Within PBE, Cd3S2Se (No. 156) (+0.75% equibiaxial strain in (0001)) is found to have an a of 4.281 Å, a unit-cell edge length c of 20.65 Å, a crystallographic density Dx of 4.867 g/cm3, a mean NN distance of 2.592 Å, a shortest center-to-vertex distance in the Cd coordination polyhedron of 2.567 Å and a maximum first-shell bond length around cadmium of 2.686 Å.

ScCu2 (No. 139) ((001) biaxial strain, ε∥ = +1.6%, ε⊥ = 0) was studied in PBE, where its mean NN distance equals 2.730 Å, its shortest center-to-vertex distance in the Sc coordination polyhedron equals 2.750 Å and its maximum first-shell bond length around scandium equals 2.780 Å.

Within r²SCAN, ScAl2BP4 (No. 156) is found to have a direction-averaged hole mass mh (harmonic mean) of 0.491 mₑ.

Within GFN1-xTB (tight binding), GaAlP2 (No. 160) (-3% equibiaxial strain in (0001)) is found to have a volume per atom of 22.0 Å3/atom.

hexagonal WO3 (No. 191) (+3% [1-100] uniaxial strain, lateral dimensions fixed) was studied in PBEsol, where its mean NN distance equals 1.916 Å, its shortest center-to-vertex distance in the O coordination polyhedron equals 1.904 Å and its maximum first-shell bond length around oxygen equals 1.942 Å.

CoPt2RuSi4 (Pm) (at 1.5 GPa) was studied in r²SCAN, where its electronic density of states near the Fermi level (within about 0.2 eV) equals 0.177 states/eV per atom, its near-EF spin polarization equals 20.96 % and its largest local magnetic moment (spin contribution) equals 0.262 μB.

Within PET-OMat-S (machine-learned potential), θ-Ni2Si is found to have a volume per atom of 10.9 Å3/atom. As measured, it has a volume of 10.51 Å³/atom (diffraction).

MgZn5P (No. 123) was studied in PET-OMat-S (machine-learned potential), where its Voigt–Reuss–Hill shear modulus equals 15.86 GPa, its E_VRH equals 43.71 GPa, its single-crystal elastic constant C11 equals 81.84 GPa, its single-crystal elastic constant C12 equals 46.23 GPa, its single-crystal elastic constant C13 equals 46.20 GPa and its single-crystal elastic constant C33 equals 97.88 GPa.

Within vdW-DF2, NiAg (No. 166) (lattice fixed to that of NiCu) (remark: doubtful) is found to have an electronic density of states near the Fermi level (within about 0.2 eV) of 0.801 states/eV per atom and a near-EF spin polarization of -26.22 %.

La2Pd2ZnSn (No. 7) was studied in PBEsol, where its volume per atom equals 22.8 Å3/atom.

Within PBE+U, AgInV2O6 (No. 63) is found to have a volume per atom of 11.2 Å3/atom.

Within MS2, NbSF2 (No. 123) is found to have a volume per atom of 19.4 Å3/atom.

CdAgCu2 (No. 123) was studied in PET-OMAD-S (machine-learned potential), where its single-crystal elastic constant C44 equals 64.63 GPa, its Voigt-Reuss-Hill Poisson ratio ν_VRH equals 0.358, its polycrystalline longitudinal elastic wave velocity vl equals 4.112 km/s, its isotropic aggregate VS equals 1.936 km/s and its elastic-constant Debye temperature TD equals 264.9 K.

Within rev-vdW-DF2, VSnPtSe6 (No. 156) is found to have a net magnetization of 0.14 μB per atom.

Cd4S2SeTe (No. 12) was studied in r²SCAN, where its mean distance between the cadmium site and the 6 closest atoms equals 2.848 Å.

Within r²SCAN, PdNiGeSi (No. 6) (uniaxial strain ε = -3% along [100]) is found to have a volume per atom of 13.9 Å3/atom.